Computed values

Ba3SSe2 (C2/c)
functional: DFT-HSE06
remark: doubtful: it includes the strain energy of another functional's geometry
formation energy: -2.29 eV per atom

Lu2Ac2Te5S (Cm), -1.6% (010) biaxial strain
functional: r²SCAN+D3(BJ)-ATM+SOC
calculated minimum direct band gap: 0.864 eV

Ga4Ti3HfSb4 (I4mm)
functional: r²SCAN+SOC
volume: 19.8 Å^3/atom

BiAl2NaO6 (R3)
functional: DFT-r2SCAN
formation energy: -2.19 eV per atom

AgBaBr6 (R-3m)
functional: DFT-HSE06
remark: without LO-TO splitting
highest phonon wavenumber at q = 0 (without LO–TO splitting): 176 cm⁻¹

In2Ir (I4/mcm)
functional: DFT-r2SCAN
softest optical mode frequency at q = 0 (negative if unstable): 67.68 cm⁻¹

VRhCoZn (I-4m2), at 20 GPa
functional: r²SCAN+rVV10
density of states within about 0.2 eV of the Fermi energy: 0.435 states/eV per atom
mean Fermi speed: 4.221 10⁵ m/s

L12 HfPt3 (Pm-3m)
functional: LAK
volume: 16.6 Å^3/atom
observed: HfPt3 (P63/mmc): volume 15.83 Å³/atom (diffraction)